Computed values

- CdSn2Se2Te in I4/mmm: OFR2 cell volume per atom 26.6 A^3/atom
- Cd₅Zn₂Se₇ in R3m, (0001) plane strained biaxially by +1%: SevenNet-0 (machine-learned potential) cell volume per atom 28.4 A^3/atom
- SrCu₄Sn₂ in I4/mcm: HISS cell volume per atom 18.8 A^3/atom
- CsIrF6 in R-3m, -0.75% uniaxial strain along [0001]: MACE-MPA-0 (machine-learned potential) cell volume per atom 20.8 A^3/atom
- Y3PdNiCuSi3 in P-6: HSE06 hybrid DFT cell volume per atom 17.7 A^3/atom
- pyrite-type GeN₂, -2% axial strain in the [111] direction: PET-MAD-S 1.6 (machine-learned potential) cell volume per atom 8.4 A^3/atom
- orthorhombic Ag₃Sn: optB88-vdW cell volume per atom 19.6 A^3/atom [observed: volume = 18.49 Å³/atom (diffraction)]
- In2O3 in Pnma: PET-MAD-S 1.6 (machine-learned potential) cell volume per atom 11.9 A^3/atom [observed: In2O3 (R-3c): volume = 12.61 Å³/atom (diffraction)]
- Co3Ni in R-3m, +1.5% biaxial strain in the (0001) plane: DFT (PBEsol) cell volume per atom 10.6 A^3/atom
- ScTiSnN in P3̄m1: PET-MAD-S 1.6 (machine-learned potential) cell volume per atom 15.5 A^3/atom
- LiCdCl₃ in C2/m: rev-vdW-DF2 cell volume per atom 24.8 A^3/atom
- Mg3SnSe2Te2 in R3m, -2.4% biaxial strain in the (11-20) plane: DFT (PBEsol) cell volume per atom 23.8 A^3/atom
- C₂H₁₂N₁₂O₄ in C2/c: r2SCAN+D3(BJ) cell volume per atom 8.9 A^3/atom [observed: volume = 9.21 Å³/atom (173 K, diffraction)]
- Hg₂Zn₅S₇ in R3m: r2SCAN meta-GGA cell volume per atom 21.3 A^3/atom
- Ti₃Ga in I4/mmm, (001) plane strained biaxially by +2%: r2SCAN meta-GGA cell volume per atom 16.6 A^3/atom [observed: unstrained Ti3Ga (P63/mmc): volume = 16.54 Å³/atom (diffraction)]
- Rb₂N₂F in C2/m: r2SCAN meta-GGA cell volume per atom 21.5 A^3/atom
- Nb₄W₂Si₃Ge in Immm: r2SCAN meta-GGA cell volume per atom 15.5 A^3/atom
- B13P2 in R-3m: r2SCAN meta-GGA cell volume per atom 9.0 A^3/atom
- Na₃NbS₂Se₂ in Cmm2: HSE06 hybrid DFT cell volume per atom 43.5 A^3/atom
- Cu₂Au₃Ge in Cmmm: r2SCAN meta-GGA cell volume per atom 15.5 A^3/atom
- Ba₂Ru₃O₈ in C2/m, (001) plane strained biaxially by -1.2%: DFT (PBEsol) cell volume per atom 14.4 A^3/atom
- ordered Hf₀.₄Ti₀.₆N in I4/mmm: r2SCAN meta-GGA cell volume per atom 10.4 A^3/atom
- In₃Ga₃N₃PAs₂ in P1: SevenNet-l3i5 (machine-learned potential) cell volume per atom 18.9 A^3/atom
- Sr₂CdPBi in P2₁/m: HISS cell volume per atom 33.3 A^3/atom
- Cu₄Ag in I4/m: SOGGA cell volume per atom 12.3 A^3/atom
- body-centered cubic Ag₃PO₄: BEEF-vdW cell volume per atom 14.5 A^3/atom [observed: volume = 13.68 Å³/atom (diffraction)]
- AgZnBi in C2/m, (010) plane strained biaxially by -1.2%: r2SCAN meta-GGA cell volume per atom 22.4 A^3/atom
- TlSe-type In₀.₅Ga₀.₅Se, +1.6% axial strain in the [110] direction: BEEF-vdW cell volume per atom 28.0 A^3/atom
- SrCaAg₂AsP in P3̄m1, (0001) plane strained biaxially by +3%: DFT (PBEsol) cell volume per atom 22.9 A^3/atom
- TaW₆Ti in P4/mmm: DFT (PBEsol) cell volume per atom 15.8 A^3/atom
- Hf2PtS2Se4 in Cm, -1% uniaxial strain along [001]: rev-vdW-DF2 cell volume per atom 22.9 A^3/atom
- Ag₄B₄TeSSe₆ in P1: PET-OMAD-S (machine-learned potential) cell volume per atom 18.7 A^3/atom